Calculated properties

Crystal	Space group	Theory	Result	experiment
ordered In$_{0.5}$Ga$_{0.25}$Al$_{0.25}$Sb$_{0.25}$P$_{0.75}$	P1	DFT-r2SCAN	density 4.511 g/cm³; mean distance to the nearest neighbour 2.454 Å; lattice constant a 5.856 Å; lattice constant b 5.862 Å; lattice constant c 7.101 Å; mean distance from P to its 4 nearest neighbours 2.484 Å	-
ordered Hg$_{0.5}$Zn$_{0.5}$Se	Pmc2$_1$	DFT-r2SCAN	density 6.793 g/cm³; mean distance to the nearest neighbour 2.508 Å; lattice constant a 4.148 Å; lattice constant b 7.267 Å; lattice constant c 6.875 Å; mean distance from the Zn site to its 4 nearest neighbours 2.465 Å	-
ClK$_3$O$_4$Te	P$\bar{4}$3m	DFT-HSE06	density 2.687 g/cm³; mean distance to the nearest neighbour 2.319 Å; lattice constant a 5.970 Å; mean distance from the K site to its 6 nearest neighbours 2.949 Å	-
CuLiNa$_2$O$_2$	I4/mmm	DFT-r2SCAN	density 2.976 g/cm³; mean distance to the nearest neighbour 1.990 Å; lattice constant a 4.822 Å; lattice constant c 7.126 Å; mean distance from the Li site to its 22 nearest neighbours 3.245 Å	-
Li2AuI	Fm-3m	DFT-HSE06	density 6.318 g/cm³; mean distance to the nearest neighbour 3.066 Å; lattice constant a 7.081 Å; mean distance from the Li site to its 8 nearest neighbours 3.066 Å	-
BaSr2In3Sn3H3	R3	DFT-HSE06	density 5.523 g/cm³; mean distance to the nearest neighbour 2.352 Å; lattice constant a 8.143 Å; lattice constant c 15.96 Å; mean distance from Ba to its 3 nearest neighbours 2.821 Å; mean distance from Sr to its 3 nearest neighbours 2.699 Å	-
BiMn$_2$O$_6$Y	R3	DFT-r2SCAN	density 7.091 g/cm³; mean distance to the nearest neighbour 2.041 Å; lattice constant a 5.493 Å; lattice constant c 13.54 Å; mean distance from the Mn site to its 6 nearest neighbours 2.007 Å	-
Pt4Cd	R-3m	DFT-r2SCAN	density 18.66 g/cm³; mean distance to the nearest neighbour 2.807 Å; lattice constant a 2.824 Å; lattice constant c 34.50 Å; mean distance from the Cd site to its 12 nearest neighbours 2.831 Å	-
digallium pentatelluride	I4/m	DFT-r2SCAN	density 5.633 g/cm³; mean distance to the nearest neighbour 2.707 Å; lattice constant a 8.139 Å; lattice constant c 6.919 Å; mean distance from the Ga site to its 4 nearest neighbours 2.652 Å	density = 5.85 g/cm³ (tetragonal, single crystal, directly measured density), a = 7.913, c = 6.848 Å (X-ray diffraction)
CoIn$_2$	I4/mcm	DFT-PBEsol	density 8.752 g/cm³; mean distance to the nearest neighbour 2.650 Å; lattice constant a 6.233 Å; lattice constant c 5.637 Å; mean distance from the In site to its 15 nearest neighbours 3.190 Å	CoIn2 (CuMg2 type, Fddd): density = 8.68 g/cm³
Li4BaSb2	R-3m	DFT-HSE06	density 3.949 g/cm³; mean distance to the nearest neighbour 2.899 Å; lattice constant a 4.755 Å; lattice constant c 26.32 Å; mean distance from the Ba site to its 14 nearest neighbours 3.703 Å	-
AlAu	P2$_1$3	DFT-r2SCAN	density 11.24 g/cm³; mean distance to the nearest neighbour 2.606 Å; lattice constant a 5.096 Å; mean distance from the Au site to its 7 nearest neighbours 2.724 Å	AlAu (distorted MnP (B31) type, P21/m): density = 11 g/cm³ (X-ray density, Guinier X-ray diffraction)